Calculated properties

| crystal | symmetry | system | functional | remark | result | experiment |
|---|---|---|---|---|---|---|
| Ge1 Si1 Ta1 Ti1 | Pmmm | (001) biaxial strain, ε = -4.5% | PBEsol | - | maximum distance from Si to its first-shell neighbors 2.990 Å; εzz (z normal to the (001) plane) 5.169 % | - |
| SiO2 | P6422 | +1.5% biaxial strain in the (0001) plane | PBE0@PBE | - | theoretical minimum direct band gap 8.361 eV | unstrained SiO2 (P42/mnm): optical gap = 8.75 eV (single crystal, 290 K, optical absorption threshold) |
| SnCuO2 | - | sheet | PBE+SOC | - | theoretical band gap Eg 0.00 eV | - |
| Cl2 I1 Rb3 | P-6m2 | - | LDA | - | lowest zone-center optical phonon frequency (negative if imaginary) 46.07 cm^-1; direction-averaged optical dielectric constant 2.759 | - |
| CuAl2-type Ta2Ni | I4/mcm | - | PBE | - | density of states within about 0.2 eV of the Fermi energy 0.971 states/eV per atom | - |
| Co1 Ir1 Mn2 | C2/m | external pressure of 2.5 GPa | PBEsol | not the ground state | maximum distance from Ir to its first-shell neighbors 2.553 Å; volume change -0.841 % | - |
| RuCrN2 | P3m1 | - | PET-OMat-S (machine-learned potential) | - | lowest zone-center optical phonon frequency (negative if imaginary) 78.75 cm^-1 | - |
| polar orthorhombic hafnium oxide | Pca21 | - | PBEsol | without LO-TO splitting | top zone-centre optical mode 736 cm^-1 | HfO2 (P21/c): highest zone-centre phonon = 773 cm⁻¹ (Raman scattering) |
| Ir2 Nb1 O8 Ru1 | Cmm2 | - | PBE+U | - | density of states within about 0.4 eV of the Fermi energy 0.439 states/eV per atom; spin polarization near the Fermi level -3.42 %; largest local magnetic moment (spin contribution) 0.429 μ_B | - |
| La1 Si4 Ti3 | Pm | - | revPBE | - | density of states within about 0.2 eV of the Fermi energy 0.572 states/eV per atom | - |
| cubic Cs3Sb | Fm-3m | at 1 GPa | PET-OMAD-S (machine-learned potential) | - | V/N 42.6 A^3/atom | - |
| ZrGeSi4N8 | Pm | +1% uniaxial strain along [001] | HSE06@PBE | - | theoretical minimum direct band gap 3.950 eV | - |